Formula	Symmetry	Functional	Remark	Mean atomic volume [A^3/atom]	lab value
IrSbP	P2$_1$/c, #14	PBEsol	-	18.4	-
Sc$_6$Sb$_3$AsSe$_2$	C2/m, #12	PET-OMat-S (machine-learned potential)	-	23.0	-
V$_2$Co$_2$Zn	P4/mbm, #127	MACE-MPA-0 (machine-learned potential)	-	12.3	-
MgSnSi$_2$O$_6$	C2/c, #15	HSE06	-	13.4	-
Mn2FeCo5Ni12	Pm	PBEsol	-	10.6	-
Ru3Co3Ni2Al4	P2/m	r2SCAN	doubtful	12.1	-
Sc2HfIn3	P4/mmm	r²SCAN+rVV10	-	21.6	-
Hf$_8$Ti$_4$Os$_3$Ru	I4/mmm, #139	r2SCAN	-	18.4	-
TaTiP$_2$	Pc, #7	PET-OMat-S (machine-learned potential)	-	15.7	-
VAl$_{12}$	Im-3, #204	r²SCAN+rVV10	-	16.3	-
HfSe$_4$	P4/mcc, #124	r²SCAN-L	-	24.9	-
NbW$_3$Ni$_4$Ge$_4$	Pm, #6	r2SCAN	-	13.6	-
MgRhZn	Pm, #6	PET-MAD-S 1.6 (machine-learned potential)	-	14.6	-
TaRu$_2$	I4$_1$/amd, #141	PET-OMat-S (machine-learned potential)	-	15.3	-
PdIr$_2$Si$_2$	C2/m, #12	PBEsol	-	14.3	-
V4Ni3	P6/mmm	r²SCAN+rVV10	-	11.8	-
PdAu$_3$Al$_4$	Cc, #9	r2SCAN	-	16.7	-
KNaHg$_2$Br$_6$	R-3, #148	PBEsol	-	34.7	-
OsHBrCl5	Cm	LDA	doubtful	19.1	-
BaRh$_2$B$_2$	I4/mmm, #139	PBEsol	-	17.0	volume 17.24 Å³/atom (diffraction)
BaMgPb	P4/nmm, #129	r2SCAN	-	34.2	-
Fr$_2$Sb$_2$As	Fmmm, #69	HSE06	-	49.6	-
Nb$_8$BC$_3$	C2/m, #12	PBEsol	-	13.9	-
Ti$_4$TaV$_3$N$_4$	I4mm, #107	PBEsol	-	11.2	-